Sb4S3Te3, two-dimensional structure; PBE; calculated maximum bandgap in the neighbourhood of the Fermi energy 0.886 eV; calculated ε(lowest unoccupied) − ε(highest occupied) 0.886 eV
Li3Au (Fm-3m), neutral Au vacancy, 32-atom cell; PBEsol; mean outward displacement of first-shell atoms from the defect site -0.030 Å; largest displacement of a host atom 0.190 Å
HfSnSiGeO8 (Cmm2, orthorhombic); PBEsol; cell volume per atom 10.4 Å3/atom
TiNiSi4 (P4/mmm, tetragonal), Cu on the Ni site (CuNi), 1 out of 4; PBEsol; substitution energy 1.48 eV
Sc3Ga2N5 (I4/mmm, tetragonal), (110) surface plane, film thickness 8.8 Å; LDA (remark: doubtful: it includes the strain energy of another functional's geometry); E_surf 1.26 J/m^2
HfS2, two-dimensional structure; PBEsol; lattice parameter a 3.596 Å; vertical distance between the top and bottom atoms 2.901 Å
InCl (Cmcm, orthorhombic); HSE06; calculated maximum bandgap in the neighbourhood of the Fermi energy 1.657 eV; calculated ε(lowest unoccupied) − ε(highest occupied) 1.657 eV
GeSi15 (Amm2, orthorhombic), neutral Si-site vacancy (VSi) (site 3 of 8), 32-atom supercell; r²SCAN; mean outward displacement of first-shell atoms from the defect site -0.075 Å; largest displacement of a host atom 0.201 Å
fcc Pd, (001) surface plane, film thickness 3.9 Å; PBEsol; DOS within ~0.2 eV of EF 2.068 states/eV per atom
MgTaN2 (P4/mmm), (110) surface, 10.9 Å film; r²SCAN; E_surf 1.31 J/m^2
In3P2As (Imm2); PET-OMAD-S (machine-learned potential); Debye characteristic temperature from elastic data 269.1 K
Si3GeSn2 (Imm2, orthorhombic), (100) surface plane, 6.2-Å-thick slab passivated with hydrogen; HSE06@PBE; E_vac − E_VBM 4.95 eV
CrB-type CaSi (Cmcm, orthorhombic), (001) surface plane, film thickness 9.7 Å; revPBE+D3(BJ) (remark: doubtful: it includes the strain energy of another functional's geometry); E_surf 1.20 J/m^2
YPt2Ga2 (I4/mmm, tetragonal); PBE; DOS within ~0.2 eV of EF 0.505 states/eV per atom
B1 AgCl, (001) surface plane, film thickness 11.2 Å; r²SCAN; E_vac − E_VBM 5.83 eV [experiment: AgCl (Fm-3m): ionisation energy 6 eV (photoemission threshold)]
HfSSe (P3m1, trigonal), two-dimensional structure, 2-layer; r²SCAN (remark: doubtful); E_vac − E_VBM 6.05 eV
Fe2Ni (P-3m1, trigonal), (10-10) surface plane, film thickness 16.8 Å; LDA; E_surf 2.85 J/m^2
CaBe2As2 (P-3m1, trigonal), (11-20) surface plane, film thickness 9.5 Å; HSE06; calculated VBM–CBM gap 1.60 eV
TaN (P63/mmc); PBEsol; lattice parameter a 2.891 Å; unit-cell edge length c 5.868 Å; crystallographic density Dx 15.24 g cm⁻³; ⟨dNN⟩ 2.222 Å; minimum interatomic distance 2.222 Å [experiment: a = 3.048, c = 4.918 Å (diffraction); TaN (phase not stated): density 14.4 g/cm³]
W2MoSi6 (Fmmm, orthorhombic); LAK; DOS within ~0.4 eV of EF 0.086 states/eV per atom
fcc Zn, (001) surface plane, film thickness 5.8 Å; PET-OMat-S (machine-learned potential); E_surf 0.78 J/m^2 [experiment: Zn (phase not stated): mean surface energy 0.868 J/m² (at melting point, in argon, zero creep)]
GaAlPSb (R3m), neutral Sb-on-Ga antisite, 28-atom cell; PBE; mean outward displacement of first-shell atoms from the defect site 0.241 Å; largest displacement of a host atom 0.324 Å
MnTe2 (Pa-3, cubic), Bi on the Te site (BiTe), with 12.5% bismuth; PBE; lattice parameter a 6.732 Å; average distance from the dopant site to its 3 nearest neighbors 2.883 Å; lattice volume change on a per-atom basis 2.314 %
Ga2NAs (P3m1, trigonal), C on the N site (CN) (site 2 of 2), 1 out of 8; PBEsol; lattice parameter a 3.555 Å; unit-cell edge length c 12.03 Å; average distance from the dopant site to its 4 nearest neighbors 2.042 Å; lattice volume change on a per-atom basis -0.749 %
In2GaS4 (P3m1), sheet, 1 layer; r²SCAN+D4; DOS within ~0.2 eV of EF 0.410 states/eV per atom
Sc2AlGaO6 (R3, rhombohedral); MACE-MPA-0+D3(BJ) (machine-learned potential); cell volume per atom 10.3 Å3/atom
ThGe2 (Cmcm, orthorhombic), (001) surface plane, film thickness 9.9 Å; PBEsol (remark: doubtful); DOS within ~0.2 eV of EF 0.577 states/eV per atom
TiMoSi2 (P21/m, monoclinic), (100) surface plane, film thickness 9.7 Å; optB88-vdW; DOS within ~0.2 eV of EF 0.781 states/eV per atom
W, (111)-oriented film, t ≈ 7 Å, outermost W atoms replaced with Ti; PBEsol; ⟨dNN⟩ 2.615 Å; vertical distance between the top and bottom atoms 6.155 Å; first-neighbor distance from a substitutional site to the film's host atoms 2.647 Å
Sc3InGa2N6 (Cm); PBEsol; harmonic mean of the directional hole effective masses 0.606 m_0
Ga4Al2As5N (Pm, monoclinic), neutral As-on-Ga antisite defect (AsGa) (site 1 of 4), 24-atom supercell; AM05; calculated ε(lowest unoccupied) − ε(highest occupied) 0.000 eV
AgPb, (110)-oriented film, t ≈ 13 Å, outermost Ag atoms replaced with Au; BLYP; DOS within ~0.2 eV of EF 0.460 states/eV per atom